| Compound | Space group | System | Method | Remark | Calculated band gap [eV] | observed |
|---|---|---|---|---|---|---|
| InP | - | thin (110)-oriented layer, roughly 8 angstroms thick | PBE0@PBE | - | 2.65 | - |
| LaLuO3(010) surface | No. 11 | 5.6 Å thick film | HSE06@PBE | - | 3.89 | LaLuO3 (Pnma): optical gap = 5.6 eV (at an unstated temperature, on a single crystal) |
| TiWAl4 | Amm2 | (010) surface, 7.7 Å film | GGA-PBE | - | 0.00 | - |
| IrNiGe2 | No. 31 | - | revPBE | - | 0.00 | - |
| CsI(110) surface | No. 225 | 5.4 Å thick film | DFT-LDA | - | 3.78 | bulk CsI (Pm-3m): band gap = 6.2 eV |
| W3MoSi8 | Cmmm | (010) surface, 7.8 Å film | r2SCAN meta-GGA | - | 0.00 | - |
| Ti3SiO8 | No. 71 | - | DFT-LDA | - | 1.47 | - |
| dhcp Pd(10-10) surface | - | 7.1 Å thick film | rSCAN | - | 0.00 | bulk Pd (phase not stated): band gap = 0 eV (a metal, no gap) |
| ordered Ta0.25Nb0.75N | No. 5 | - | DFT-LDA | - | 0.37 | - |
| YTaO4 | No. 119 | - | MS2 | - | 2.64 | YTaO4 (phase not stated): optical gap = 5.2 eV (luminescence excitation spectrum) |
| α-cristobalite SiO2 | P41212 | (100) surface, 10.1 Å film | HSE06 hybrid DFT | - | 3.96 | bulk SiO2 (quartz, P3121): band gap = 9.0 eV (approximate) |
| Cu2GeTe3 | No. 44 | - | GGA-PBEsol | - | 0.00 | - |
| SnSSe | - | sheet | HSE06 hybrid DFT | - | 1.70 | - |
| Nb3Te4(0001) surface | No. 176 | 7.3 Å thick film | r2SCAN meta-GGA | - | 0.00 | bulk Nb3Te4 (Nb3Te4 type, P63/m): band gap = 0 eV (a metal, no gap) |
| VMn2Si(110) surface | No. 225 | 7.9 Å thick film | GGA-PBE | doubtful | 0.00 | - |
| galena (PbS) | Fm-3m | (110) surface, 8.3 Å film | GGA-PBE | - | 1.30 | bulk PbS (NaCl type, Fm-3m): band gap = 0.42 eV (300 K, direct) |